According to DFT-PBEsol, Y2MnNiPb2 intermetallic in P-4m2, tetragonal has a V/N of 22.3 A^3/atom.

According to PET-OMAD-S (machine-learned potential), Cd<sub>2</sub>MgS<sub>2</sub>Se in No. 44 has a heat of formation of -0.84 eV/atom.

According to DFT (LDA), ordered Ba<sub>0.5</sub>Sr<sub>0.5</sub>ZrO<sub>3</sub> in No. 123 (P = 12 GPa) has a lattice parameter a of 4.049 Å, a unit cell dimension c of 8.097 Å, a crystal density of 6.295 g/cm^3 and an average nearest-neighbour interatomic distance of 2.183 Å.

At the SevenNet-0 (machine-learned potential) level, MnP-type GePd ([100] axis strained uniaxially by +0.5%) shows a V/N of 16.6 A^3/atom. In experiments on unstrained GePd (Pnma), the volume is 15.75 Å³/atom (diffraction).